Within DFT-LDA, the rubidium sodium magnesium oxide RbNaMgO2 (C2/c) (under an applied pressure of 20 GPa) is found to have an atomic volume of 12 Å^3/atom.

Within HSE, the cesium silver iodide Cs4AgI3 (Cmmm) (under an applied pressure of 8 GPa) is found to have an atomic volume of 38 Å^3/atom.

Within PET-OMat-S (machine-learned potential), MgTeSe4 (P2/c) is found to have an atomic volume of 28 Å^3/atom.

Within GGA-PBEsol, Ta2CoIr3 intermetallic (R-3m) is found to have an atomic volume of 15 Å^3/atom.

Within rSCAN, MnGa4 (Im-3m) (at 4 GPa) is found to have an atomic volume of 17 Å^3/atom.

TaNb6Ag intermetallic (Pm-3) was studied in r²SCAN, where its atomic volume equals 18 Å^3/atom.

Within r²SCAN, the lithium zinc aluminum oxide LiZn2AlO4 (I-42m) is found to have an atomic volume of 11 Å^3/atom.

Ba3Sc2O7 (I4/mmm) was studied in DFT-LDA, where its atomic volume equals 15 Å^3/atom.

the lutetium gallium oxide LuGaO3 (R-3c) was studied in MACE-MPA-0+D3(BJ) (machine-learned potential), where its atomic volume equals 11 Å^3/atom.

GeSi7 (Cmm2) was studied in MACE-MPA-0 (machine-learned potential), where its atomic volume equals 22 Å^3/atom.

Within GGA-PBEsol, γ-TiAl (P4/mmm) is found to have an atomic volume of 16 Å^3/atom.

Within HSE, Ba2Pd2Ag intermetallic (C2/m) is found to have an atomic volume of 27 Å^3/atom.

Cs2SeF2Cl4 (I4/mmm) (uniaxial [110] strain of +1.5%) was studied in PET-MAD-S 1.6 (machine-learned potential), where its atomic volume equals 29 Å^3/atom.

Within PET-OMAD-S (machine-learned potential), SrPt2ZnCd (I-4m2) is found to have an atomic volume of 21 Å^3/atom.

B1 PbSe (under an applied pressure of 6 GPa) was studied in GFN1-xTB (tight binding), where its atomic volume equals 25 Å^3/atom. Measurements on PbSe (Fm-3m) at ambient pressure find a volume of 28.67 Å³/atom (298 K, diffraction).

Within GGA-PBEsol, PdNiCu4 intermetallic (P4/mmm) is found to have an atomic volume of 12 Å^3/atom.